Calculated properties

[PBE] cubic BAs (F-43m): G_VRH = 125.0 GPa, Young's modulus (Voigt–Reuss–Hill average) = 285.0 GPa, C11 = 266.6 GPa, C12 = 64.49 GPa, C44 = 144.1 GPa; vs expt.: shear modulus 128 GPa (cubic), Young's modulus 388 GPa (cubic, single crystal), C11 291 GPa (single crystal, 295 K, picosecond interferometry), C12 76 GPa (single crystal, 295 K, picosecond interferometry), C44 173 GPa (single crystal, 295 K, picosecond interferometry)
[r2SCAN] As1 Ga1 In1 P1 (R3m), +1.5% uniaxial strain along [0001]: V/N = 24.5 Å³ per atom
[SevenNet-l3i5 (machine-learned potential)] O4 Pb1 Sn2 Zn1 (I4mm) (remark: without LO-TO splitting): top zone-centre optical mode = 456 1/cm
[r2SCAN] Ga1 Te1, two-dimensional structure: min. optical phonon freq. at Γ (imag. as negative) = 44.74 1/cm
[PBE] Ge1 Si4 (R3m): calculated smallest direct gap = 1.316 eV
[PBE] Cs1 O1 Se1 Ti1 (Pmm2): volumetric mass density = 4.154 g cm⁻³, nearest-neighbor distance averaged over all atoms = 2.348 Å, a-axis length = 3.610 Å, lattice parameter b = 4.366 Å, unit-cell edge length c = 6.994 Å, ⟨d⟩ from the Cs site to its 2 NNs = 3.006 Å
[PW91] spinel Sc2MnS4, -1.6% uniaxial strain along [001]: magnetic moment = 0.71 μB per atom
[LAK] In5 Sb1 Se9, two-dimensional structure (remark: doubtful): electron affinity (EA) = 4.94 eV
[SCAN] fluorite-type PtGa2: average DOS within approximately ±0.2 eV of the Fermi level = 0.351 states/eV per atom, average electron speed at the Fermi level = 11.27 10⁵ m/s
[PBE] N4 Ti1 Zr3 (Pmmm), -1.6% biaxial strain in the (010) plane: first-shell Zr bond distance (max.) = 2.282 Å, relative change in the (010) interplanar spacing = 0.738 %
[PBEsol] Ge1 Hf3 O8 (Cmmm): volumetric mass density = 8.775 g cm⁻³, nearest-neighbor distance averaged over all atoms = 1.980 Å, a-axis length = 6.659 Å, lattice parameter b = 6.682 Å, unit-cell edge length c = 6.261 Å, ⟨d⟩ from the Hf site to its 6 NNs = 2.071 Å
[PBEsol] Al1 Ga1 W6 (Pm-3): E_form = -0.02 eV per atom
[PET-OMat-S (machine-learned potential)] C4 Mo1 Nb1 Zr2 (R3m): E_form = -0.59 eV per atom
[PBEsol] Fe1 Mn1 Ni1 Pd1 (P4mm): average DOS within approximately ±0.2 eV of the Fermi level = 0.704 states/eV per atom, average electron speed at the Fermi level = 3.531 10⁵ m/s, degree of spin polarisation around EF = -52.69 %, maximum local spin moment = 3.412 Bohr magnetons
[HSE06] Ge1 Si5 (C2/m): calculated bandgap = 1.16 eV
[PBE] hexagonal perovskite RbNiCl3: a-axis length = 7.106 Å, unit-cell edge length c = 5.970 Å, volumetric mass density = 3.187 g cm⁻³, nearest-neighbor distance averaged over all atoms = 2.641 Å; vs expt.: a = 6.93, c = 5.89 Å (20 K, indexing of a neutron Laue pattern)